DFT results

Task: estimate the DFT (PBEsol) result for ordered AlP0.8Sb0.2 (I-4m2) (remark: without LO-TO splitting).
Answer: top optical phonon 450 cm⁻¹

Task: estimate the DFT (PBEsol) result for ZnNiRuY2 (Imm2) (+1% biaxial strain in the (001) plane).
Answer: lowest optical phonon at the zone centre (negative if imaginary) 93.79 cm⁻¹

Q: What does DFT (PBEsol) give for Ruddlesden-Popper Fe2Sr3O6 (I4/mmm) (remark: not the ground state)?
A: The volume is 13.2 Å³ per atom.

Q: What does DFT-LDA give for Au2ScHgSi2 (P-6m2)?
A: The energy of formation is -0.41 eV per atom.

Q: What does optB86b-vdW give for GaNi4Sc (Cmmm)?
A: The volume is 13.1 Å³ per atom.

Q: What does HSE03 give for GaAu2Nb (Cmmm)?
A: The density of states within about 0.4 eV of the Fermi level is 0.436 states/eV per atom.

Task: estimate the r2SCAN meta-GGA result for SnBa2O4 (Pbam).
Answer: mean electron mass 0.40 electron masses

Q: What does r2SCAN meta-GGA give for Ag3Pt (Pm-3m) (at 4 GPa)?
A: The mean Fermi velocity is 9.432 10⁵ m/s.

Q: What does HSE06 hybrid DFT give for PdRhTi4 (P4/mmm)?
A: The lowest optical phonon at the zone centre (negative if imaginary) is 100.8 cm⁻¹.

Q: What does AM05 give for BiSrLi (P63/mmc) (remark: doubtful)?
A: The mean electron mass is 0.05 electron masses.

Q: What does MS-B86bl give for CuZrSi2 (P4/nmm)?
A: The density of states within about 0.2 eV of the Fermi level is 0.407 states/eV per atom.

Q: What does DFT (PBEsol) give for ordered FrBa0.5Sr0.5F3 (Fm-3m) (+1% biaxial strain in the (111) plane) (remark: without LO-TO splitting)?
A: The top optical phonon is 422 cm⁻¹.

Task: estimate the r2SCAN+rVV10 result for ScCuIn (F-43m).
Answer: density of states within about 0.2 eV of the Fermi level 1.061 states/eV per atom and mean Fermi velocity 2.942 10⁵ m/s

Task: estimate the SevenNet-l3i5 (machine-learned potential) result for Cu2BaTe2 (P-3m1) (remark: doubtful: the cell is unstable against strain in DFT).
Answer: elastic constant C11 79.99 GPa, elastic constant C12 32.25 GPa, elastic constant C13 28.51 GPa, elastic constant C33 71.14 GPa and elastic constant C44 -12.91 GPa

Task: estimate the HSE06 hybrid DFT result for ordered Na0.5Li0.5BeSb (P-3m1).
Answer: lowest optical phonon at the zone centre (negative if imaginary) 56.49 cm⁻¹

Task: estimate the DFT-LDA result for Sc2SSe2 (R-3m).
Answer: volume 21.3 Å³ per atom

Task: estimate the PBE0 result for AlTlCu2Se4 (I-42m).
Answer: calculated band gap 1.20 eV

Q: What does r2SCAN+D3(BJ) give for VTeCl (C2/m)?
A: The energy of formation is -0.87 eV per atom.

Task: estimate the r2SCAN meta-GGA result for Ni3CoFe8 (C2/m).
Answer: net moment 2.27 μB per atom

Task: estimate the WC result for AlGa2B3N2Sb4 (Cm) (remark: doubtful: it includes the strain energy of another functional's geometry).
Answer: energy of formation 0.05 eV per atom

Q: What does PET-MAD-S 1.6 (machine-learned potential) give for MgAg2SiSe4 (I-4)?
A: The energy of formation is -0.62 eV per atom.

Q: What does HISS give for CaPtSiGe2 (I4mm) (+2.4% biaxial strain in the (110) plane)?
A: The volume is 19.2 Å³ per atom.

Q: What does AM05 give for L10 FePt (P4/mmm)?
A: The density of states within about 0.2 eV of the Fermi level is 0.641 states/eV per atom, the mean Fermi velocity is 5.175 10⁵ m/s, the spin polarisation near the Fermi level is -38.03 % and the largest spin moment on one atom is 2.838 μB.
When it is measured, the ordered moment is 2.8 μB (for Fe, by neutron diffraction, on a bulk sample).

Q: What does RS-DDH give for ordered Mg0.4Zn0.6Te (Imm2)?
A: The calculated smallest direct gap is 2.608 eV.

Task: estimate the r2SCAN meta-GGA result for ordered CdS0.8Se0.2 (Imm2).
Answer: density 4.906 g/cm³, mean distance to the nearest neighbour 2.554 Å, lattice constant a 4.192 Å, lattice constant b 20.97 Å, lattice constant c 5.925 Å and mean distance from the Cd site to its 4 nearest neighbours 2.568 Å

Q: What does r2SCAN meta-GGA give for Ag3AuIn8 (Pm-3m)?
A: The bulk modulus is 58 GPa.

Task: estimate the SevenNet-0 (machine-learned potential) result for GaZnHf4O2 (P-6m2).
Answer: volume 15.5 Å³ per atom

Q: What does HSE06 hybrid DFT give for RuWTi2 (Fm-3m)?
A: The calculated band gap is 0.00 eV.

Q: What does DFT (PBEsol) give for ordered Ta0.5Nb0.5Mo4 (Cmmm) (-1% biaxial strain in the (001) plane) (remark: without LO-TO splitting)?
A: The top optical phonon is 274 cm⁻¹.

Q: What does r2SCAN+SOC give for Al2IrRu3Ti2 (I-4m2)?
A: The density of states within about 0.2 eV of the Fermi level is 0.480 states/eV per atom.

Q: What does GW (G0W0@HSE06) give for CsInS2 (C2/c)?
A: The calculated smallest direct gap is 4.417 eV.

Task: estimate the EAM (force field) result for CoCuPd8 (Cmmm).
Answer: lowest optical phonon at the zone centre (negative if imaginary) 83.60 cm⁻¹